Experiment gives CaAg2 (Imma) a volume of 23.05 Å³/atom (diffraction). Calculations on CaAg2 [Imma] with LDA yield a mean atomic volume of 21.5 Å^3/atom.